When Zr2Ir2SiGe (Pmn2_1) is calculated with r2SCAN, the volume is 16 Å³ per atom. When CdHgZnTe3 (P3m1) is calculated with r2SCAN, the volume is 33 Å³ per atom. We ran MACE-MPA-0 (machine-learned potential) on ordered Zn0.25Hg0.75Se (Cm) and found that its volume is 29 Å³ per atom. When RhBi2 (P2_1/c) is calculated with r2SCAN, the volume is 25 Å³ per atom. In the lab, RhBi2 (P21/c) shows a volume of 24.14 Å³/atom (diffraction). We ran r2SCAN on Cs2SrGe2Se4 (C2/m) and found that its volume is 33 Å³ per atom. When ZrInTe (I4/mmm) is calculated with PBEsol, the volume is 23 Å³ per atom. When Sr2PdGa3 (P-6m2) is calculated with PBEsol, the volume is 25 Å³ per atom. We ran LDA on KBr (R3m) and found that its volume is 33 Å³ per atom. Experimentally, KBr (Fm-3m) has a volume of 35.94 Å³/atom (diffraction). When LiZnCdGaSe4 (I-4) is calculated with HSE06, the volume is 25 Å³ per atom. When AgBO2 (I-42d) is calculated with HSE06, the volume is 9 Å³ per atom. We ran MACE-MPA-0 (machine-learned potential) on YPt2Cu (I4/mmm) and found that its volume is 17 Å³ per atom. We ran HSE06 on NbMoWPt2Si6 (Cm) and found that its volume is 14 Å³ per atom. When Li3CeAs2 (P-3m1) is calculated with PET-OMat-S (machine-learned potential), the volume is 19 Å³ per atom. We ran r2SCAN on AgAu3O6 (P1) and found that its volume is 13 Å³ per atom. We ran PET-OMat-S (machine-learned potential) on AuBi (P6_3/mmc) and found that its volume is 26 Å³ per atom. We ran PBEsol on Co2Al3 (R-3m) and found that its volume is 13 Å³ per atom. When Ca6Sc2Cu5Au3 (I4mm) is calculated with PBEsol, the volume is 21 Å³ per atom. We ran r2SCAN on Y8RuCu2 (C2/m) and found that its volume is 26 Å³ per atom. When Zr3IrRh2Zn3 (P-62m) is calculated with PBEsol, the volume is 16 Å³ per atom. We ran r2SCAN on In5GeS4 (I4/m) and found that its volume is 22 Å³ per atom. When Sc5SiS5 (C2/m) is calculated with PBEsol, the volume is 19 Å³ per atom. When KAu2AsO4 (I-42m) is calculated with r2SCAN, the volume is 15 Å³ per atom. We ran r2SCAN on Au3Cu2 (C2/m) and found that its volume is 15 Å³ per atom. When MoPt2 (Immm) is calculated with EAM (force field), the volume is 15 Å³ per atom. Measurements on it find a volume of 15.06 Å³/atom (diffraction).